Simulation summary

Compound  Symmetry  Method  Result  experimental value
PrLuSe3  Cmcm  r²SCAN+D3  E_form -2.2 eV/atom  -
defect chalcopyrite HgGa2S4  -  r²SCANh  V/N 23 Å3/atom  volume = 22.21 Å³/atom (diffraction)